According to MACE-MPA-0 (machine-learned potential), MnFe₂Co [#156] has a K0 of 128 GPa.

At the LDA level, orthorhombic GeSe (-3% [001] uniaxial strain) shows an average volume per atom of 21 Å³/atom. In the lab, unstrained GeSe (Pnma) shows a volume of 22.57 Å³/atom (diffraction).